Computed values

## Sb2O3 [Pccn]
r2SCAN results
calculated bandgap: 2.66 eV
measured: band gap = 3.32 eV (powder, UV-Vis diffuse reflectance)

## hexagonal Hf$_4$BN$_3$ [P6$_3$/mmc]
r2SCAN results
mass density: 12.89 g cm⁻³
energy relative to competing phases: 203 meV per atom
cohesive energy (E$_{coh}$): 7.21 eV/atom
N(E$_F$): 0.55 per eV per atom

## Sr3B2S6 [C2/c]
diffusion Monte Carlo on cohesion (with LDA's fixed nodes, against r2SCAN) results
DMC correction to E$_{coh}$: -0.09 eV/atom

## cubic AgAlCr$_4$S$_8$ [F$\bar{4}$3m]
HSE06 results
maximum local moment m$_{max}$: 2.83 μB
saturation magnetization: 0.00 T
energetic preference for ferromagnetism over the lowest-lying alternative ordering: -2 meV per magnetic atom

## Ba2NBr [R-3m]
r2SCAN results
bulk modulus B: 42 GPa

## cubic Ca$_6$MoO$_8$ [Fm$\bar{3}$m]
r2SCAN+rVV10 results
ΔE$_f$: -3.04 eV/atom

## Ag2Ga2SeS3 [C2]
HSE06 results
calculated bandgap: 2.01 eV

## Sm3FeAlS7 [P63]
HSE06 results
mean altermagnetic spin-splitting energy calculated with the HSE06 hybrid functional: 0.0273 eV

## tetragonal LaPdGa$_3$ [I$\bar{4}$m2]
r2SCAN+rVV10 results
atomic volume: 19.4 Å³ per atom

## tetragonal ZnGaAlS$_4$ [I$\bar{4}$]
AFQMC on cohesion (against r2SCAN) results
AFQMC correction to E$_{coh}$: 0.08 eV/atom

## orthorhombic NiGeO$_2$ [Pnma]
HSE06 results
total magnetic moment per atom: 0.00 Bohr magnetons per atom

## cubic Ru$_2$MoGa [Fm$\bar{3}$m]
r2SCAN results
modulus of rigidity (G): 109 GPa
Young's modulus: 286 GPa

## ε-iron monosilicide
r2SCAN results
ΔE$_f$: -0.27 eV/atom
measured: formation enthalpy = -80.3 kJ/mol, or -0.416 eV/atom (298 K)

## tetragonal dimolybdenum nitride
PBEsol results
mass density: 9.68 g cm⁻³
energy relative to competing phases: 16 meV per atom
N(E$_F$): 0.75 per eV per atom
measured: density = 9.3 g/cm³ (β, tetragonal)

## rhombohedral Fe$_3$B$_7$O$_{13}$I (iron iodine boracite) [R3c]
PBEsol+DMFT at 600 K results
relative DMFT spectral weight of the magnetic ions at the poorer gap edge (taken as 0 for no gap or a gap set by a wide band): 86 %

## monoclinic Ti$_4$CN$_3$ [C2/m]
r2SCAN results
mass density: 5.29 g cm⁻³
energy relative to competing phases: 3 meV per atom
cohesive energy (E$_{coh}$): 6.82 eV/atom
N(E$_F$): 0.36 per eV per atom